DFT results

CaNi3Mn4O12 [Im-3]
functional: derived from a Pourbaix diagram (r²SCAN, with tabulated energies of ions and oxides)
maximum Pourbaix decomposition energy per Mn atom at pH 14 from 0.6 to 1.5 V: 1.11 eV

Mn2ScO5(OH) [Cm], pH: 14
functional: derived from a Pourbaix diagram (r²SCAN, with tabulated energies of ions and oxides)
maximum Pourbaix decomposition energy per Mn atom at pH 14 from 0.6 to 1.5 V: 0.50 eV